Calculated properties

| crystal | space group | case | theory | remark | result | expt. |
|---|---|---|---|---|---|---|
| ordered Mg$_{0.5}$Zn$_{0.5}$O | No. 156 | (0001) biaxial strain, ε$_∥$ = +3%, ε$_⊥$ = 0 | DFT (PBEsol) | - | theoretical band gap 1.17 eV | Mg0.5Zn0.5O (alloy): band gap 4.5 eV (film) |
| MoSiC$_2$ | No. 156 | - | PW91 | - | formation energy 0.16 eV per atom | - |
| Si$_3$C | No. 160 | - | DFT (PBEsol) | doubtful: the k-mesh, or the interpolation on it, may be too coarse | volume 14.1 Å³ per atom | - |
| PbSnS$_2$ | - | atomically thin sheet | RPBE | doubtful | electron affinity 3.31 eV | - |
| aluminium nitride (AlN) | No. 187 | starting from the WC-type structure | r²SCAN+rVV10 | - | volume 8.8 Å³ per atom | AlN (P63mc): volume 10.43 Å³/atom (diffraction) |
| TaNbO$_5$ | No. 25 | (100)-plane biaxial strain: +2% | HSE06@PBE | - | theoretical smallest direct gap 4.488 eV | - |
| Ba2ScTaO6 | P4/mmm | -3.6% biaxial strain in the (001) plane, other dimensions held | PET-OMat-S (machine-learned potential) | - | energy relative to the unstrained cell 49.37 meV/atom; mean in-plane stress, positive in tension -16.85 GPa | - |
| Ta5VN6 | Cm | - | DFT (PBEsol) | - | mean distance from the V site to its 6 nearest neighbours 2.104 Å | - |
| Na$_2$PtC$_2$ | No. 164 | - | TPSS | - | theoretical smallest direct gap 0.393 eV | - |
| Ti$_2$N$_2$O | No. 9 | (001) biaxial strain, ε$_∥$ = -3.6%, ε$_⊥$ = 0 | DFT (PBE) | - | energy relative to the unstrained cell 52.06 meV/atom; mean in-plane stress, positive in tension -23.27 GPa | - |
| BaTiO3 | Amm2 | +1.5% uniaxial strain along [001] | DFT (LDA) | - | energy relative to the unstrained cell 1.905 meV/atom; uniaxial stress, positive in tension 3.250 GPa | - |
| Gd$_2$ZnPtO$_6$ | No. 14 | - | PBE+U | - | theoretical gap between filled and empty bands at the mesh's k-points, which can be wider than the band gap (0 if under 0.1 eV) 1.68 eV | - |
| Th2Si | I4/mcm | - | DFT (PBEsol) | without LO-TO splitting | highest zone-center phonon 279 cm⁻¹ | - |
| rock-salt NbC | Fm-3m | - | DFT (r2SCAN) | without LO-TO splitting | highest zone-center phonon 501 cm⁻¹ | zone-centre TO phonon 567 cm⁻¹ (zone-centre optical mode, TO and LO not distinguished) |
| Nb$_2$Mo$_2$S$_7$Se | No. 156 | - | GFN1-xTB (tight binding) | - | density of states within about 0.4 eV of the Fermi level 0.483 states/eV per atom | - |
| FeMo$_2$ | No. 164 | P-3m1 ordered phase, 50% dissimilar pairs | DFT (PBEsol) | - | lattice constant a 4.347 Å; lattice constant c 5.151 Å; density 9.760 g/cm³; mean distance to the nearest neighbour 2.575 Å | - |
| Cs4PF | Pmn21 | +3% biaxial strain in the (001) plane | DFT (PBEsol) | - | longest distance from P to its first shell of neighbours 3.733 Å; strain normal to the (001) plane -2.034 % | - |
| TiPt$_2$Pd | No. 99 | - | EAM (force field) | - | lowest optical phonon at the zone centre (negative if imaginary) 75.07 cm⁻¹ | - |
| In$_2$AlN$_3$ | No. 164 | at p = 8 GPa | DFT (LDA) | doubtful | hole mass (harmonic mean over directions) 0.661 m_e | - |
| high quartz (silicon(IV) oxide) | - | (0001)-plane biaxial strain: +3% | DFT (PBEsol) | - | lattice constant a 5.236 Å; lattice constant c 5.356 Å; density 2.354 g/cm³; mean distance to the nearest neighbour 1.625 Å; shortest distance from Si to its first shell of neighbours 1.625 Å; longest distance from Si to its first shell of neighbours 1.625 Å | unstrained SiO2 (β-quartz, P6222): a = 5.02, c = 5.48 Å (single crystal, high-temperature phase, stable above 573 C), density 2.533 g/cm³ |
| AlBN2 | P3m1 | +3% biaxial strain in the (0001) plane | GLLB-SC | - | theoretical smallest direct gap 6.221 eV | - |
| HfSTe | - | atomically thin sheet | r²SCAN+D3(BJ)-ATM | - | electron affinity 4.59 eV | - |
| MnCoPdNi | No. 47 | (001)-plane biaxial strain: -1% | DFT (PBEsol) | doubtful | mean Fermi velocity 2.320 10⁵ m/s | - |
| Ge$_5$Si$_9$ | No. 160 | ε = +1.5% along [0001], all other strain components zero | DFT (PBE) | - | mean distance to the nearest neighbour 2.409 Å; shortest distance from Si to its first shell of neighbours 2.388 Å; longest distance from Si to its first shell of neighbours 2.454 Å | - |